1. Fe₃Ta₂Zr (space group P4/mmm), biaxial ε_∥ = -1.2%, (001) plane: MN15-L (remark: doubtful) density of states within about 0.2 eV of the Fermi level 0.748 states/eV per atom, spin polarisation near the Fermi level -31.50 %, largest spin moment on one atom 2.295 μB
2. AlGa₂PAs₂ (space group Imm2), under biaxial strain of -3% in the (010) plane, other dimensions fixed: HSE06@PBE calculated band gap 1.7 eV
3. Zn4SSe2Te (space group Pmm2): PBEsol (remark: doubtful: the k-mesh, or the interpolation on it, may be too coarse) mean electronic relative permittivity 7.714
4. LiHS (space group Pmc21): PBEsol static dielectric constant 5
5. VTe₂ (space group P6₃mc): LDA (remark: doubtful: it includes the strain energy of another functional's geometry) formation energy -0.3 eV/atom
6. BaAl2ZrO6 (space group R-3): LDA+U calculated smallest direct gap 3.886 eV
7. Fe7Ga (space group I4/mmm), on the lattice of Fe7Sn: r²SCAN net magnetic moment 2.3 μB/atom
8. Co₂SbPO₆ (space group Cmcm): HSE06 (remark: not the ground state) largest spin moment on one atom 2.739 μB
9. Ni₂CoMnB₄ (space group Pm): PET-OMat-S (machine-learned potential) lowest optical phonon at the zone centre (negative if imaginary) 186.6 cm⁻¹
10. Pd₄CaO₈ (space group R3̄m), biaxial ε_∥ = -3%, (0001) plane: PBEsol energy relative to the unstrained cell 17.79 meV/atom, mean in-plane stress, positive in tension -6.896 GPa
11. GaZnAu₆ (space group Cmmm): PBEsol formation energy -0.1 eV/atom
12. In₈N₃As₄Sb (space group P3m1): HSE06 (remark: doubtful: it includes the strain energy of another functional's geometry) formation energy 0.1 eV/atom
13. C₄H₅N₃O₂ (space group P1), uniaxial [010] strain of -1%: SOGGA hole mass (harmonic mean over directions) 1.704 m_e
14. ZnRu₂Mo (space group Fm3̄m): r²SCAN elastic constant C44 121.6 GPa, Poisson's ratio (Hill average) 0.322, longitudinal speed of sound in a polycrystal 6.142 km/s, transverse speed of sound in a polycrystal 3.151 km/s, elastic Debye temperature 436.0 K
15. UNCl (space group P4/nmm), uniaxial [001] strain of +2%: optB86b-vdW+U+SOC net magnetic moment 0.5 μB/atom
16. C₂Cl₄N₃As (space group Cmcm): rVV10 formation energy -0.1 eV/atom
17. Ga₂MgO₄ (space group Pnma): HSE06 calculated smallest direct gap 4.932 eV
18. Ni5Cu (space group P-6m2), +0.75% biaxial strain in the (0001) plane: vdW-DF2 net magnetic moment 0.4 μB/atom
19. In2Al5P3As4 (space group R3m): PET-OMat-S (machine-learned potential) elastic constant C44 32.25 GPa, Poisson's ratio (Hill average) 0.265, Vickers hardness (empirical estimate) 5.540 GPa, longitudinal speed of sound in a polycrystal 5.526 km/s, transverse speed of sound in a polycrystal 3.126 km/s, elastic Debye temperature 359.2 K
20. AlMn₂B₂ MAB phase (space group Cmmm), uniaxial [001] strain of +1%: PBEsol volume 9 Å³/atom; vs experiment: unstrained AlMn2B2 (Cmmm): volume 9.35 Å³/atom (diffraction)
21. TaNbInSi (space group P-3m1): PBEsol density of states within about 0.2 eV of the Fermi level 0.587 states/eV per atom, shear modulus (Hill average) 59.72 GPa, Young's modulus (Hill average) 155.7 GPa, elastic constant C11 180.8 GPa, elastic constant C12 87.81 GPa, elastic constant C13 119.9 GPa
22. Co₆Ru (space group C2/m), under biaxial strain of +1% in the (100) plane, other dimensions fixed: PBEsol mean distance to the nearest neighbour 2.455 Å, shortest distance from Co to its first shell of neighbours 2.436 Å, longest distance from Co to its first shell of neighbours 2.558 Å
23. Cr2Mn (space group C2/m): PET-OMat-S (machine-learned potential) volume 11 Å³/atom
24. CN (space group P-6m2): HSE06 calculated band gap 0.0 eV